| Formula | Space group | Case | Theory | Remark | Result | expt. |
|---|---|---|---|---|---|---|
| PtNi3Si4 | R3, #146 | biaxial ε∥ = -3%, (0001) plane | DFT (PBE) | - | volume 12.2 Å³ per atom | - |
| RbMoRuAs2 | I-4m2, #119 | - | DFT (PBE) | - | volume 23.5 Å³ per atom | - |
| In4TeSe2S | Cm, #8 | - | revPBE | - | ΔEf -0.46 eV atom⁻¹ | - |
| In2AsSb | P3m1, #156 | - | DFT (PBEsol) | - | minimum optical phonon frequency ω_min at the Γ point (imaginary modes negative) 30.80 cm-1 | - |
| ScInO3 | R-3, #148 | - | r2SCAN meta-GGA | - | ΔEf -2.82 eV atom⁻¹ | - |
| CoGe (cobalt monogermanide) | P63/mmc, #194 | - | SevenNet-l3i5 (machine-learned potential) | - | volume 16.5 Å³ per atom | - |
| GeTiO4 | P63mc, #186 | at the lattice parameters of GeSiO4 | DFT (PBEsol) | - | calculated band gap Eg 5.49 eV | - |
| Al2InN3 | Immm | - | PET-MAD-S 1.6 (machine-learned potential) | - | polycrystalline shear modulus in the Voigt-Reuss-Hill approximation 144.2 GPa; Hill Young's modulus EH 360.4 GPa; Poisson's ratio (Hill) 0.249; longitudinal wave velocity of the polycrystalline aggregate 8.497 km/s; polycrystalline shear wave velocity 4.911 km/s; Debye temperature derived from elastic moduli 759.6 K | - |
| GaAl3B2N6 | P3m1, #156 | - | DFT (PBEsol) | - | volume 9.1 Å³ per atom | - |
| InGaSTe | Pmn21 | +1.5% uniaxial strain along [100] | revPBE+D3(BJ) | doubtful | calculated band gap Eg 0.74 eV | - |
| stishovite (silicon(IV) oxide) | P42/mnm, #136 | +4.5% strain along the [110] axis, no transverse cell relaxation | r2SCAN meta-GGA | - | calculated minimum direct energy gap 5.423 eV | unstrained SiO2 (P42/mnm): optical gap = 8.75 eV (single crystal, 290 K, optical absorption threshold) |
| MnMgSSe | - | two-dimensional structure | DFT-LDA | not the ground state; doubtful | ionisation energy 5.63 eV | - |